With DFT-HSE06, we obtain for RbKSSe (No. 156) a calculated band gap E_g of 2.1 eV.
Calculations on RbAuICl (No. 160) with GW (G₀W₀@HSE06) yield a calculated band gap E_g of 6.2 eV.
Calculations on HfSnO4 (No. 65) with evGW0@r²SCAN yield a calculated band gap E_g of 4.5 eV.
With DFT-HSE06, we obtain for InAl3BiAs3 (No. 6) a calculated band gap E_g of 0.8 eV.
Calculations on HgSb2Se2Cl2 (No. 12) ((001) biaxial strain, ε = +2.4%) with Hartree-Fock yield a calculated band gap E_g of 5.4 eV.
With HSEsol, we obtain for Ga5PAs3Sb (No. 44) a calculated band gap E_g of 1.1 eV.
In the lab, TiO2 (Pbcn) shows a band gap of 3.18 eV (powder, nanostructure, valence-loss EELS and UV-VIS diffuse reflectance). Calculations on TiO2-II with rev-vdW-DF2 yield a calculated band gap E_g of 2.6 eV.
With r²SCAN+D3(BJ)+SOC, we obtain for In2Al2NAs3 (Cm) a calculated band gap E_g of 0.0 eV.
With HISS, we obtain for Sr4As2ClBr (P2/m) (+2% biaxial strain in the (100) plane) a calculated band gap E_g of 2.3 eV.
Calculations on NaCuC2 (P4/mmm) (+1% biaxial strain in the (110) plane) with DFT (LDA) yield a calculated band gap E_g of 1.1 eV.
With DFT-PBEsol, we obtain for Ca2MgN2 (No. 12) (with the lattice vectors of Ca2MnN2) a calculated band gap E_g of 0.0 eV.
With M08-SO, we obtain for SrAg2S2 (No. 141) (under uniaxial strain of -1% in the [110] direction) a calculated band gap E_g of 4.8 eV.
With DFT-HSE06, we obtain for Cu2CrScO4 (C2/m) a calculated band gap E_g of 3.4 eV.
With RS-DDH, we obtain for ScAlN2 (No. 156) ((0001) biaxial strain, ε = -2.4%) a calculated band gap E_g of 4.3 eV.
Experimentally, MgO2 (Pa-3) has an optical gap of 4.41 eV (nanostructure, UV-Vis absorption). Calculations on MgO2 (No. 205) ((001) biaxial strain, ε = -1%) with GW (G₀W₀@HSE06) yield a calculated band gap E_g of 8.5 eV.
With HSE12, we obtain for V2MoO8 (Cmm2) (-1.5% uniaxial strain along [010]) a calculated band gap E_g of 2.7 eV.